Q: What does HSE give for Rh2O3(II)-type Fe2O3 (space group Pbcn)?
A: The calculated energy band gap is 2.2 eV.
Measurements on Fe2O3 (phase not stated) find a band gap of 2.2 eV (bulk).

Q: What does GGA-PBEsol give for MnNiSi (space group No. 8)?
A: The average nearest-neighbor distance at the 8-coordinate Ni site is 2.453 Å.

Task: estimate the GGA-PBEsol result for TiGa2F8 (space group C2/m) (remark: doubtful).
Answer: effective mass of electrons 2.90 m_e

Task: estimate the MEAM (force field) result for 75R-silicon carbide (space group No. 160).
Answer: cell volume per atom 10 Å^3/atom
In the lab, it shows a volume of 10.34 Å³/atom (diffraction).

Task: estimate the GGA-PBEsol result for La6In2C (space group Fm-3m) (at 1.5 GPa).
Answer: DOS near EF (about ±0.2 eV) 0.929 states/eV per atom

Task: estimate the r²SCAN result for Ta3Mo5 (space group R32).
Answer: DOS near EF (about ±0.2 eV) 0.780 states/eV per atom

Task: estimate the HSE06+D3 result for Cl6GaLu (space group No. 5).
Answer: calculated minimum direct energy gap 5.131 eV and 50th-percentile optical transition energy 10.54 eV

Q: What does DFT-LDA give for AgIn4Ta5 (space group No. 123) (at 16 GPa)?
A: The DOS near EF (about ±0.2 eV) is 0.537 states/eV per atom.

Q: What does HSE give for NiPdS4Sr2 (space group No. 12)?
A: The calculated energy band gap is 1.6 eV.

Task: estimate the HSE06+D3(BJ) result for carbon diselenide (space group No. 64) (at 3 GPa).
Answer: calculated energy band gap 1.8 eV

Q: What does DD-RSH-CAM give for C8H9N3O2S2 (space group No. 2)?
A: The calculated energy band gap is 5.1 eV.

Q: What does revM06 give for Cl4Li2Mn (space group No. 121) (spins parallel)?
A: The maximum spin magnetic moment on a single atom is 4.556 μB.

Q: What does HISS give for C7F5N (space group No. 7) (remark: doubtful)?
A: The effective mass of electrons is 8.20 m_e.

Task: estimate the GGA-PBEsol result for Al2As3Bi3Ga4 (space group No. 156) (+1.8% shear strain between [11-20] and [0001]).
Answer: ΔE vs. the undeformed cell 0.679 meV/atom and shear stress τ 0.444 GPa

Q: What does SevenNet-l3i5+D3(BJ) (machine-learned potential) give for HgMgSe3Zn (space group No. 44)?
A: The cell volume per atom is 26 Å^3/atom.

Q: What does r²SCAN0 give for orpiment (arsenic trisulfide) (+2% biaxial strain in the (010) plane, other dimensions held)?
A: The calculated minimum direct energy gap is 3.910 eV.
In experiments on unstrained As2S3 (phase not stated), the smallest direct gap is 2.9 eV (single crystal, 10 K, strong direct-transition edge, optical absorption).

Q: What does r²SCAN give for AlScSi2 (space group No. 164)?
A: The cell volume per atom is 18 Å^3/atom.

Q: What does PET-OMat-S (machine-learned potential) give for BiMgN4SbZn (space group No. 7) (+2% biaxial strain in the (001) plane)?
A: The cell volume per atom is 15 Å^3/atom.

Task: estimate the r²SCAN+D3(BJ) result for tantalum diselenide (space group No. 166) (+1.6% biaxial strain in the (0001) plane).
Answer: cell volume per atom 23 Å^3/atom
In the lab, unstrained TaSe2 (P63/mmc) shows a volume of 21.75 Å³/atom (diffraction).

Task: estimate the SevenNet-l3i5 (machine-learned potential) result for AlCo2Cu2GaTi2 (space group No. 115) (remark: doubtful: it relaxed to a cell whose proportions differ from the given one's by over 8%).
Answer: cell volume per atom 13 Å^3/atom

Q: What does r²SCAN give for GdYO4 (space group Cm)?
A: The orientationally averaged effective hole mass (harmonic average) is 1.335 m_e and the maximum spin magnetic moment on a single atom is 6.749 μB.

Q: What does r²SCAN+rVV10 give for xenon (space group No. 225) (at 4 GPa)?
A: The cell volume per atom is 42 Å^3/atom.

Task: estimate the r²SCAN result for Fe3Mn (space group No. 51) (+3% uniaxial strain along [100]).
Answer: cell volume per atom 13 Å^3/atom

Task: estimate the HSE result for KCaClBr2 (space group Cmcm).
Answer: calculated minimum direct energy gap 6.046 eV